compound, space group, case, functional, remark, result, experiment
Ti2RuCu, "P4/mmm, no. 123", -, PBEsol, -, "bare c-axis plasma frequency ω_p,c 4.986 eV; direction-averaged ρλ 8.665 10⁻¹⁶ Ω m²; in-plane ρλ product 9.167 10⁻¹⁶ Ω m²; ρλ along the c-axis 7.811 10⁻¹⁶ Ω m²; ν (Hill average) 0.368; isotropic aggregate V_P 5.801 km s⁻¹", -
T′-La2CuO4, -, "(001) plane strained biaxially by +2%, remaining dimensions unchanged", revTPSS, -, "near-Fermi-level density of states (DOS, window half-width ≈ 0.2 eV) 0.141 states/eV per atom", -
CaNiPb, "P4/nmm, no. 129", -, OFR2, -, volume 23 Å³/atom, -
GeO2, Pa-3, -, r²SCAN+D3(BJ)-ATM, -, low-frequency dielectric constant 18, "GeO2 (P42/mnm): static permittivity = 14.5 (single crystal, in the basal plane, infrared reflectance)"
Zr3TaN, "Pm-3m, no. 221", -, HSE06, doubtful: it includes the strain energy of another functional's geometry, heat of formation -0.7 eV/atom, -
Sc3Ni2Zn, "P4/mmm, no. 123", "(100) plane strained biaxially by +2.4%, remaining dimensions unchanged", PBEsol, without LO-TO splitting, highest Γ-point phonon frequency 254 1/cm, -
La2Zn3Al, "Cm, no. 8", -, r2SCAN, -, electron-phonon interaction constant lambda 0.616; electron mean free path λ (300 K) 3.127 nm, -
ZrZnGa2, "P4/mmm, no. 123", -, PBEsol, -, "near-Fermi-level density of states (DOS, window half-width ≈ 0.2 eV) 0.258 states/eV per atom; average band velocity magnitude at E_F 8.495 10⁵ m/s; Hill shear modulus 72.15 GPa; E_Hill 178.7 GPa; single-crystal elastic constant C11 201.9 GPa; single-crystal elastic constant C12 67.16 GPa", -
SrGa2H6, "R3m, no. 160", -, RS-DDH+SOC, -, calculated minimum vertical band gap 4.039 eV, -
CaGa2SiN4, "I-42m, no. 121", 6 GPa, PBEsol, doubtful: two programs disagree under PBEsol, extraordinary minus ordinary refractive index -0.066, -
PtRh2Cu, Cmmm, -, PET-MAD-S 1.6 (machine-learned potential), without LO-TO splitting, highest Γ-point phonon frequency 248 1/cm, -
Cd2SnSiAs4, "I-42m, no. 121", -, r2SCAN, -, "lowest optical-branch frequency at the BZ center (negative for an imaginary mode) 49.37 1/cm; orientation-averaged phonon thermal conductivity at room temperature 6.521 W/mK; 300 K lattice thermal conductivity (LTC) transverse to the c axis 7.250 W/mK; c-axis phonon thermal conductivity κ_ph at room temperature 5.062 W/mK; κ_l,avg (300 K, no isotope scattering) 6.653 W/mK", -
ordered Si0.5Ge0.5, "C2/c, no. 15", -, HSEsol, -, volume 21 Å³/atom, -
FeCo2Ir6, P-31m, -, PBEsol, not the ground state, "near-Fermi-level density of states (DOS, window half-width ≈ 0.4 eV) 1.117 states/eV per atom; spin polarization around the Fermi energy -8.72 %; Hill shear modulus 199.2 GPa; E_Hill 495.6 GPa; highest Γ-point phonon frequency of the simulation cell 284.4 1/cm; largest on-site spin moment 2.539 Bohr magnetons", -
Cs4Ba3SrAs2Sb2, Fmm2, -, PBEsol, -, volume 46 Å³/atom, -
CsSrP, "P4/nmm, no. 129", -, HSE06, -, calculated E_g 1.8 eV, -
Cs2LiInCl6, "P-3m1, no. 164", -, PET-OMat-S (machine-learned potential), -, heat of formation -1.8 eV/atom, -
MgZn4Se3Te2, "Cm, no. 8", +2% isotropic strain within the (001) plane, HSE06, -, calculated minimum vertical band gap 2.185 eV, -
Ti2ZnGa, "I4/mmm, no. 139", -, HSE06, -, single-crystal elastic constant C13 102.9 GPa; single-crystal elastic constant C33 160.1 GPa; single-crystal elastic constant C44 110.1 GPa; ν (Hill average) 0.314; isotropic aggregate V_P 5.564 km s⁻¹; polycrystalline transverse sound velocity 2.895 km s⁻¹, -
Cu2CoSiSe4, "I-42m, no. 121", -, HSE06, -, net spin moment 0.0 μ_B/atom, -
SrMgInZn, "R3m, no. 160", -, r2SCAN, -, "near-Fermi-level density of states (DOS, window half-width ≈ 0.2 eV) 0.509 states/eV per atom; average band velocity magnitude at E_F 5.428 10⁵ m/s; ħω_p (directional average) 4.233 eV; unscreened plasma energy in the basal plane 4.530 eV; bare c-axis plasma frequency ω_p,c 3.565 eV; direction-averaged ρλ 18.67 10⁻¹⁶ Ω m²", -
Fr2WOCl5, I4mm, +1% biaxial strain in the (001) plane, PBEsol, -, E(ε) − E(0) 0.385 meV atom⁻¹; half-trace of the in-plane stress tensor (compression negative) 0.162 GPa, -
LaRhP, "I4_1md, no. 109", -, PBEsol+DMFT, -, largest lasting magnetic moment of any d shell in the paramagnetic regime 0.055 Bohr magnetons; largest instantaneous d-shell magnetic moment 1.181 Bohr magnetons; mass enhancement factor 1.062, -
Ti2Al2CN, "Imm2, no. 44", -, SG4, -, volume 12 Å³/atom, -
Ga2Al2P3N, "R3m, no. 160", -, PBEsol, -, single-crystal elastic constant C33 212.6 GPa; single-crystal elastic constant C44 44.03 GPa; ν (Hill average) 0.282; empirical Vickers hardness estimate 7.542 GPa; isotropic aggregate V_P 6.841 km s⁻¹; polycrystalline transverse sound velocity 3.767 km s⁻¹, -
PtPbAsO6, P312, -, PBEsol, -, heat of formation -1.0 eV/atom, -
TaNb2, "Cmcm, no. 63", -, SCAN+rVV10, -, "near-Fermi-level density of states (DOS, window half-width ≈ 0.2 eV) 1.420 states/eV per atom", -
Zn3Si, "Pmmm, no. 47", -, LDA, -, calculated E_g 0.0 eV, -
W2Ru6AlGa3, "I4mm, no. 107", -, LDA, doubtful: it includes the strain energy of another functional's geometry, heat of formation -0.3 eV/atom, -
RuCu2Ag, "P3m1, no. 156", -, MACE-MPA-0 (machine-learned potential), -, Hill shear modulus 51.44 GPa; E_Hill 137.8 GPa; single-crystal elastic constant C11 235.7 GPa; single-crystal elastic constant C12 135.6 GPa; single-crystal elastic constant C13 82.82 GPa; single-crystal elastic constant C33 221.3 GPa, -
CrHfAs2, "P-3m1, no. 164", -, HSEsol, -, volume 18 Å³/atom, -
Ba4AsSe2I, P2/m, -, LDA, doubtful: the gap is so narrow that the bands may be inverted, conduction-band effective mass 0.33 m₀, -